Simulation summary

HSE06 run on LiFeCl6 in P-1 finished: calculated energy gap = 0.8 eV
PET-OMat-S (machine-learned potential) run on NiZnSi in Imma finished: bulk modulus K = 119 GPa
LDA run on MgLa2Al in Fm-3m, lattice fixed to that of MgY2Al finished: lowest q = 0 optical phonon frequency ν_opt (minus sign if imaginary) = 145.4 1/cm
N12 run on γ-TeO2, shear strain of +4.5% between the [010] and [001] directions (remark: without LO-TO splitting) finished: ω_max(Γ) = 805 1/cm; vs measured: unstrained TeO2 (P43212): highest zone-centre phonon 786 cm⁻¹ (single crystal, 85 K, Raman scattering)